{"compound": "Ba₂TiTaO₆", "space_group": "P4/mmm, tetragonal", "system": "uniaxial strain ∥ [001]: +2.4%", "method": "PET-OMat-S (machine-learned potential)", "volume [Å³/atom]": 13.9}
{"compound": "ScAl₂N₃", "space_group": "Cm, monoclinic", "system": "uniaxial strain ∥ [100]: +1.2%", "method": "SevenNet-0 (machine-learned potential)", "volume [Å³/atom]": 11.9}
{"compound": "Na₂GeO₃", "space_group": "Cmc2₁, orthorhombic", "system": "biaxial ε∥ = -3%, (001) plane", "method": "r2SCAN", "volume [Å³/atom]": 13.3, "experiment": "unstrained Na2GeO3 (Cmc21): volume 13.83 Å³/atom (diffraction)"}
{"compound": "matlockite-type BaFI", "method": "LDA", "volume [Å³/atom]": 26.8, "experiment": "volume 28.74 Å³/atom (diffraction)"}
{"compound": "AuSbAsI", "space_group": "P3m1, trigonal", "system": "at a pressure of 2 GPa", "method": "PW91", "volume [Å³/atom]": 26.2}
{"compound": "ordered Ge₀.₅Si₀.₅O₂", "space_group": "P6̄m2, hexagonal", "system": "at a pressure of 4 GPa", "method": "PBEsol", "volume [Å³/atom]": 18.8}
{"compound": "TaV", "space_group": "Cmmm, orthorhombic", "method": "vdW-DF-cx", "volume [Å³/atom]": 15.6}
{"compound": "AlGa₄BN₆", "space_group": "P3m1, trigonal", "method": "PBEsol", "volume [Å³/atom]": 10.3}
{"compound": "MgGa2GeN4", "space_group": "I-4", "method": "PBEsol", "volume [Å³/atom]": 11.5}
{"compound": "zinc blende ZnS", "space_group": "F4̄3m, cubic", "system": "biaxial ε∥ = +3%, (001) plane", "method": "Stillinger-Weber (force field)", "volume [Å³/atom]": 20.2, "experiment": "unstrained ZnS (F-43m): volume 19.09 Å³/atom (diffraction)"}
{"compound": "FeNiP₂Br₂", "space_group": "Pm, monoclinic", "system": "at a pressure of 6 GPa", "method": "PET-MAD-S 1.6 (machine-learned potential)", "volume [Å³/atom]": 16.0}
{"compound": "NiVO3", "space_group": "Cmcm", "method": "MACE-MPA-0 (machine-learned potential)", "volume [Å³/atom]": 14.3}
{"compound": "In₂AlGaP₃As", "space_group": "Cm, monoclinic", "method": "PBEsol", "volume [Å³/atom]": 23.3}
{"compound": "BaPb₃", "space_group": "R3̄m, rhombohedral", "system": "biaxial ε∥ = -1.5%, (0001) plane", "method": "PBEsol", "volume [Å³/atom]": 32.0}
{"compound": "ordered Ge₀.₁Si₀.₉", "space_group": "R3m, rhombohedral", "method": "PBE", "volume [Å³/atom]": 20.7}
{"compound": "Sn₆SSe₃Te₂", "space_group": "C2/m, monoclinic", "method": "PBEsol", "volume [Å³/atom]": 27.5}
{"compound": "Mn₂CoNi", "space_group": "Fm3̄m, cubic", "system": "at a pressure of 6 GPa", "method": "LDA", "volume [Å³/atom]": 10.6}
{"compound": "ordered Si₀.₅Ge₀.₅", "space_group": "P3̄m1, trigonal", "method": "LAK", "volume [Å³/atom]": 22.1}
{"compound": "Ge₂ZrSnO₆", "space_group": "R3m, rhombohedral", "system": "biaxial ε∥ = +2%, (101̄0) plane", "method": "LAK", "volume [Å³/atom]": 14.6}
{"compound": "wurtzite CdTe", "space_group": "P63mc", "method": "Stillinger-Weber (force field)", "volume [Å³/atom]": 34.0, "experiment": "CdTe (F-43m): volume 34.01 Å³/atom (diffraction)"}
{"compound": "Ga₄Al₂N₃P₃", "space_group": "P3m1, trigonal", "system": "at a pressure of 9 GPa", "method": "SevenNet-l3i5 (machine-learned potential)", "volume [Å³/atom]": 14.5}
{"compound": "Ti₂TaNbCo₈", "space_group": "R3m, rhombohedral", "method": "PBEsol", "volume [Å³/atom]": 12.0}
{"compound": "Ge3Si2C", "space_group": "Imm2", "system": "at 15 GPa", "method": "MACE-MPA-0 (machine-learned potential)", "remark": "doubtful: it relaxed to a cell whose proportions differ from the given one's by over 8%", "volume [Å³/atom]": 15.9}
{"compound": "ordered W₀.₇₅Mo₀.₂₅O₃", "space_group": "I4mm, tetragonal", "system": "at a pressure of 12 GPa", "method": "RPBE", "volume [Å³/atom]": 13.6}